Simulation summary

With PBE+D3(BJ), we obtain for Sb (space group P63/mmc) a DOS near EF (about ±0.4 eV) of 0.650 states/eV per atom. With WC, we obtain for Hf2WMo3N6 (space group P3m1) a DOS near EF (about ±0.4 eV) of 0.362 states/eV per atom. With vdW-DF-cx, we obtain for ThP₂C (space group R3̄m, No. 166) a DOS near EF (about ±0.4 eV) of 0.478 states/eV per atom. Calculations on Hf3VCN3 (space group Amm2) (spins alternating (100) planes) with GGA-PBE yield a DOS near EF (about ±0.4 eV) of 0.398 states/eV per atom, a maximum site-projected spin moment of 0.555 μ_B and a ΔE with respect to the FM-initialized state of 24.96 meV per V atom. With TPSS, we obtain for AuLaCaSi₃ (space group Amm2, No. 38) (remark: doubtful) a DOS near EF (about ±0.4 eV) of 0.391 states/eV per atom. Calculations on MnCuSb (space group I4̄m2, No. 119) with vdW-DF-cx yield a DOS near EF (about ±0.4 eV) of 0.375 states/eV per atom and a maximum site-projected spin moment of 3.891 μ_B. Experiment gives MnCuSb (F-43m) an ordered moment of 3.9 μB (for Mn, at a low temperature, by neutron diffraction, on a powder and a single crystal). Calculations on ordered GeS₀.₂₅Se₁.₇₅ (space group P3m1, No. 156) with GGA-PBEsol yield a DOS near EF (about ±0.4 eV) of 0.303 states/eV per atom. With r2SCAN meta-GGA, we obtain for VAsH (space group Cmmm, No. 65) (remark: not the ground state) a DOS near EF (about ±0.4 eV) of 0.451 states/eV per atom and a spin polarization near the Fermi level of 22.70 %. With rev-vdW-DF2, we obtain for Ta3CN2 (space group Amm2) a DOS near EF (about ±0.4 eV) of 0.231 states/eV per atom. Calculations on PdPtNb₂Si₂ (space group Pmn2₁, No. 31) with GGA-PBE yield a DOS near EF (about ±0.4 eV) of 0.571 states/eV per atom. Calculations on VNbTi₂O₈ (space group Pmmm, No. 47) with GGA-PBEsol yield a DOS near EF (about ±0.4 eV) of 0.417 states/eV per atom, a spin polarization near the Fermi level of 60.72 % and a maximum site-projected spin moment of 1.012 μ_B. With GGA-PBE, we obtain for Ni₂Ti₂GeSi (space group Pmn2₁, No. 31) (remark: doubtful: the average over energy may be far from the value at the Fermi level itself, and can even change the other way) a DOS near EF (about ±0.4 eV) of 0.571 states/eV per atom. With GGA-PBEsol, we obtain for Si₈C₅Ge₃ (space group Pm, No. 6) (P = 10 GPa) a DOS near EF (about ±0.4 eV) of 0.184 states/eV per atom. With GGA-PBEsol, we obtain for Si3C2Ge (space group Cmc21) (at 8 GPa) (remark: doubtful) a DOS near EF (about ±0.4 eV) of 0.213 states/eV per atom. With vdW-DF-C09, we obtain for ReMo₂TaS₈ (space group Pmm2, No. 25) (-1% isotropic strain within the (010) plane) a DOS near EF (about ±0.4 eV) of 0.383 states/eV per atom. Calculations on NiCo₃Si₈ (space group Cmmm, No. 65) (P = 4 GPa) with rSCAN yield a DOS near EF (about ±0.4 eV) of 0.255 states/eV per atom. Calculations on MoNbN₂ (space group P3̄m1, No. 164) (with the lattice vectors of WMoN₂) with r2SCAN meta-GGA yield a DOS near EF (about ±0.4 eV) of 0.364 states/eV per atom. With PBE+D3(BJ), we obtain for AlTaSe4 (space group P-6m2) (on the lattice of AlTaS4) a DOS near EF (about ±0.4 eV) of 0.566 states/eV per atom. Calculations on ZnCoO₂ (space group Cm, No. 8) with GGA-PBE (remark: doubtful) yield a DOS near EF (about ±0.4 eV) of 0.141 states/eV per atom. Calculations on AuCuSn2 (space group C2/m) (-2% uniaxial strain along [001]) with GGA-PBEsol yield a DOS near EF (about ±0.4 eV) of 0.367 states/eV per atom. Calculations on SnCu₂O₄ (space group Fd3̄m, No. 227) with r2SCAN meta-GGA yield a DOS near EF (about ±0.4 eV) of 0.524 states/eV per atom, a spin polarization near the Fermi level of -98.46 % and a maximum site-projected spin moment of 0.685 μ_B. Calculations on V2C (space group Fd-3m) with WC yield a DOS near EF (about ±0.4 eV) of 0.934 states/eV per atom. With GGA-PBEsol, we obtain for Nb2CN (space group Pm) (-3% biaxial strain in the (100) plane, other dimensions held) a DOS near EF (about ±0.4 eV) of 0.369 states/eV per atom, an E_strained − E_unstrained of 48.55 meV/atom and a ⟨σ∥⟩ (tension positive) of -25.98 GPa. With GGA-PBEsol, we obtain for V₂TiZrO₈ (space group C222, No. 21) (uniaxial strain ∥ [100]: -1.5%, transverse dimensions constant) a DOS near EF (about ±0.4 eV) of 0.417 states/eV per atom, a spin polarization near the Fermi level of 87.51 %, a maximum site-projected spin moment of 0.939 μ_B, an E_strained − E_unstrained of 2.823 meV/atom and a uniaxial tensile stress (negative in compression) of -4.775 GPa.